First-principles data

Calculations on Mg$_3$CoO$_4$ in No. 221 with r²SCAN yield a volume per atom of 9.3 Å^3/atom.
Calculations on cubic Laves phase SrPt$_2$ with r²SCAN yield a volume per atom of 19.9 Å^3/atom.
With GGA-PBE, we obtain for AgMnF6 in P-1 a volume per atom of 14.0 Å^3/atom.
Calculations on Tm2Pd4SnSb in R-3m with GGA-PBE yield a volume per atom of 19.3 Å^3/atom.
With HSE, we obtain for silver hexafluorotantalate in No. 132 a volume per atom of 15.7 Å^3/atom. Experiment gives AgTaF6 (P42/mcm) a volume of 14.98 Å³/atom (diffraction).
With r²SCAN+rVV10, we obtain for RbScInSe$_3$ in No. 12 a volume per atom of 33.7 Å^3/atom.
Calculations on La$_2$Al$_2$I in No. 194 with GGA-PBE yield a volume per atom of 29.7 Å^3/atom. Measurements on it find a volume of 29.14 Å³/atom (diffraction).
Calculations on Li$_3$TlHg$_2$Te$_4$ in No. 160 with r²SCAN yield a volume per atom of 29.9 Å^3/atom.
With HSE, we obtain for Ca$_2$YTaO$_6$ in No. 148 a volume per atom of 13.4 Å^3/atom.
Calculations on LiEuAs in Pnma with r²SCAN+rVV10 yield a volume per atom of 21.5 Å^3/atom.
Calculations on Rb3VO(CO3)(O2)2 in Cm with r²SCAN+rVV10 yield a volume per atom of 16.1 Å^3/atom.
With r²SCAN, we obtain for CuScS$_2$ in No. 156 a volume per atom of 18.3 Å^3/atom.
Calculations on NbI$_2$Br$_2$ in No. 71 with r²SCAN+D4 yield a volume per atom of 33.5 Å^3/atom.
Calculations on LiCuMnSe$_2$ in No. 43 with r²SCAN yield a volume per atom of 20.4 Å^3/atom.
With r²SCAN+U, we obtain for lithium metavanadate in No. 12 a volume per atom of 15.2 Å^3/atom.
With r²SCAN, we obtain for Ba$_4$Al$_5$Si$_3$ in No. 187 a volume per atom of 28.8 Å^3/atom.
With GGA-PBE, we obtain for RbYTe$_2$ in No. 194 a volume per atom of 37.9 Å^3/atom.
Calculations on Rb$_2$Pb$_2$Se$_3$ in No. 15 with r²SCAN+rVV10 yield a volume per atom of 36.9 Å^3/atom.
Calculations on MnCrO$_2$(OH)$_2$ in No. 43 with r²SCAN+U yield a volume per atom of 8.1 Å^3/atom.
Calculations on ThMn$_2$GaGe in No. 129 with r²SCAN yield a volume per atom of 19.1 Å^3/atom.
With HSE, we obtain for Ra$_2$LaBiO$_6$ in No. 87 a volume per atom of 17.4 Å^3/atom.
Calculations on cobalt ultraphosphate in No. 14 with r²SCAN+U yield a volume per atom of 13.1 Å^3/atom. Experiment gives it a volume of 12.88 Å³/atom (diffraction).
Calculations on Ra(PF$_6$)$_2$ in No. 115 with r²SCAN+rVV10 yield a volume per atom of 15.4 Å^3/atom.
With HSEsol, we obtain for AlSi$_4$C$_4$N in No. 160 a volume per atom of 10.2 Å^3/atom.
Calculations on sodium sulphide in No. 189 with r²SCAN+rVV10 yield a volume per atom of 20.7 Å^3/atom. In experiments on Na2S (Fm-3m), the volume is 23.39 Å³/atom (diffraction).
With r²SCAN+rVV10, we obtain for Cs$_2$KAuF$_6$ in No. 123 a volume per atom of 20.0 Å^3/atom.
Calculations on Be$_5$B$_{12}$ in No. 1 with r²SCANh yield a volume per atom of 7.5 Å^3/atom.
With r²SCAN, we obtain for SbBO$_3$ in No. 14 (spin polarisation off) a volume per atom of 14.7 Å^3/atom.
With r²SCAN+U, we obtain for MnV$_2$O$_7$ in No. 5 a volume per atom of 12.4 Å^3/atom.
Calculations on NbIn$_2$ in No. 129 with r²SCAN yield a volume per atom of 22.6 Å^3/atom.
With r²SCAN, we obtain for Cs$_2$ReBr$_6$ in No. 225 a volume per atom of 35.4 Å^3/atom.
With r²SCAN+rVV10, we obtain for Sc$_2$ICl$_2$ in No. 12 a volume per atom of 25.1 Å^3/atom.